C10H6Cl2N2O4 (P-1), -2% biaxial strain in the (001) plane / HSE06+D3(BJ) (remark: doubtful: the cell isn't fully relaxed) / calculated direct band gap 2.429 eV / strain energy 0.711 meV/atom / average in-plane stress (tensile positive) -0.405 GPa
SnCl3Br (Pmn2_1), at 0.5 GPa / TASK / conduction-band effective mass 1.68 m0
C16H22O8 (P-1), at 2 GPa / rVV10 / lowest zone-center optical phonon frequency (negative if imaginary) 63.97 1/cm
W-Co-Al compound W3Co2Al3 (P-62m), +1.2% biaxial strain in the (11-20) plane / DFT (r2SCAN) / strain perpendicular to the (11-20) plane -1.396 %
manganese cobalt germanide (MnCoGe) (P6_3/mmc) / hybrid DFT (HSE06) / DOS within ~0.2 eV of E_F 0.293 states/eV per atom / spin polarisation of the electronic states near the Fermi level -17.77 % / maximum local spin moment 3.965 Bohr magnetons; vs observed: ordered moment 2.4 μB (hexagonal Ni2In-type, for Mn, NMR)
Sr2TaNbN2O4 (P4cc), at 5 GPa / PBEsol+DMFT / largest local d moment surviving at long times in the paramagnet 0.018 Bohr magnetons / largest unscreened (instantaneous) d-shell local moment 1.458 Bohr magnetons
sodium hexafluorotantalate (P4_2/mcm) / DD-r²SCANH / calculated direct band gap 12.09 eV
ilmenite nickel(II) titanate (R-3), at 8 GPa / DFT (PBEsol) / calculated E_gap 0.7 eV